Calculated properties

According to AM05, Hf3Mo3CN5 [P3m1] (on the lattice of Ti3Mo3CN5) has a calculated E_g of 0.00 eV.
According to LDA, ordered GaP₀.₂As₀.₈ [No. 160] has an enthalpy of formation of -0.34 eV atom⁻¹.
At the SevenNet-l3i5 (machine-learned potential) level, ScBi2AlO6 [R3] (+3% biaxial strain in the (0001) plane, other dimensions held) shows a strain energy per atom of 20.88 meV per atom and an average in-plane stress (σ_xx + σ_yy)/2 (tensile > 0) of 7.968 GPa.
At the PBEsol level, vanadium(II) selenide (VSe) [No. 63] (at 8 gigapascals) shows an a of 3.669 angstrom, a unit-cell parameter b of 5.656 angstrom, a lattice parameter c of 5.958 angstrom, a theoretical density of 6.980 g/cc, a mean nearest-neighbor separation of 2.493 angstrom and a minimum first-shell distance around V of 2.493 angstrom.
According to PBEsol+SOC, calcium boride (CaB₆) [No. 221] (remark: doubtful: differences from other cells or methods may come from unequal k-meshes, smearings or other settings; without LO-TO splitting) has a maximum zone-center phonon frequency (no LO-TO splitting) of 1278 cm-1. Experimentally, it has a highest zone-centre phonon of 1279 cm⁻¹ (powder, Raman at ambient pressure).
At the PBE level, GeSiTaTi [No. 59] ((100) in-plane biaxial strain of +2.4%) shows a cell volume per atom of 16.3 Å3/atom.
At the rev-vdW-DF2 level, B₇InN₈ [No. 38] (at 2 gigapascals) shows a cell volume per atom of 9.5 Å3/atom.
At the PBE+D3(BJ) level, HgTiO2Cl2 [Pmm2] (remark: without LO-TO splitting) shows a maximum zone-center phonon frequency (no LO-TO splitting) of 468 cm-1.
At the PBEsol level, CdMnSe₂ [No. 12] ((010) in-plane biaxial strain of +0.5%) shows a largest single-site spin moment (m_max) of 4.142 μ_B, a strain energy per atom of 0.321 meV per atom and an average in-plane stress (σ_xx + σ_yy)/2 (tensile > 0) of 0.578 GPa.
At the PBE+D2 level, lithium hydride (LiH) [No. 225] (ε_biax = -3.6% in the (111) plane, all other strains zero) shows a strain energy per atom of 10.54 meV per atom and an average in-plane stress (σ_xx + σ_yy)/2 (tensile > 0) of -7.162 GPa.
At the LDA level, chromium orthoniobate (CrNbO₄) [No. 119] shows a calculated E_g of 0.00 eV. When CrNbO4 (alloy, P42/mnm) is measured, the band gap is 2.39 eV (UV-vis diffuse reflectance).
According to PBEsol, Ba₂O₆SnTi [No. 225] ((001) in-plane biaxial strain of +2.4%) has a minimum optical phonon frequency ω_min at the Γ point (imaginary modes negative) of 101.7 cm-1, a mean high-frequency relative permittivity of 5.386, a directionally averaged long-wavelength refractive index of 2.321 and a birefringence (n_e − n_o) of 0.002.
According to PBEsol, cubic perovskite barium ruthenium trioxide (-1% uniaxial strain parallel to [111]) has a degree of spin polarisation around E_F of 3.31 %, a strain energy per atom of 0.930 meV per atom and a stress along the uniaxial loading direction (positive for tension) of -2.396 GPa.
At the WC level, monoclinic hafnium(IV) oxide [No. 14] (remark: doubtful) shows a directionally averaged hole effective mass (harmonic mean) of 2.401 m0.
According to PBEsol, AlBN₂ [No. 156] (ε_biax = +3% in the (0001) plane, all other strains zero) has an effective mass of electrons of 0.90 m0.
According to Stillinger-Weber (force field), a 2D sheet of MoSeTe (+1.5% in-plane uniaxial strain perpendicular to the shortest lattice vector) has a minimum optical phonon frequency ω_min at the Γ point (imaginary modes negative) of 136.3 cm-1.
According to PBEsol, CoPd [No. 65] (+2% uniaxial strain parallel to [001]) has an a of 5.211 angstrom, a unit-cell parameter b of 10.42 angstrom, a lattice parameter c of 3.746 angstrom, a theoretical density of 10.79 g/cc, a mean nearest-neighbor separation of 2.522 angstrom and a minimum first-shell distance around Co of 2.491 angstrom.
At the PBE level, NiFe [Cm] (+2% biaxial strain in the (001) plane) shows an a of 8.220 angstrom, a unit-cell parameter b of 3.616 angstrom, a lattice parameter c of 6.939 angstrom, a theoretical density of 8.243 g/cc, a mean nearest-neighbor separation of 2.472 angstrom and a minimum first-shell distance around Fe of 2.453 angstrom. When unstrained NiFe (tetrataenite, P4/mmm) is measured, the density is 8.275 g/cm³ (calculated from cell).
At the PET-OMAD-S (machine-learned potential) level, AuBi₂Cu₅Sn₄ [No. 8] ((001) in-plane biaxial strain of -1.5%) shows a cell volume per atom of 19.5 Å3/atom.
According to PET-OMAD-S (machine-learned potential), BGaP₂ [No. 160] (ε_biax = +2% in the (0001) plane, all other strains zero) has a minimum optical phonon frequency ω_min at the Γ point (imaginary modes negative) of 119.2 cm-1.
According to PBEsol, Hf₃N₈Si₃ [No. 146] (+1% uniaxial strain parallel to [11̄00]) has a strain energy per atom of 0.570 meV per atom and a stress along the uniaxial loading direction (positive for tension) of 1.676 GPa.
At the PBEsol level, CuMgO₂ [No. 123] shows an enthalpy of formation of -1.38 eV atom⁻¹.
At the r²SCAN level, Au₂LaSi₂ [No. 139] shows an a of 4.370 angstrom, a lattice parameter c of 10.24 angstrom, a theoretical density of 9.999 g/cc, a mean nearest-neighbor separation of 2.640 angstrom, a minimum first-shell distance around Au of 2.584 angstrom and a maximum distance from Au to its first-shell neighbors of 2.584 angstrom. Measurements on it find a = 4.337, c = 10.18 Å (ThCr2Si2 type, X-ray powder diffraction).
At the PBE level, orthorhombic Ag₃Sn (ε_biax = +1.5% in the (001) plane, all other strains zero) shows a mean nearest-neighbor separation of 2.992 angstrom, a minimum first-shell distance around Sn of 3.010 angstrom and a maximum distance from Sn to its first-shell neighbors of 3.090 angstrom.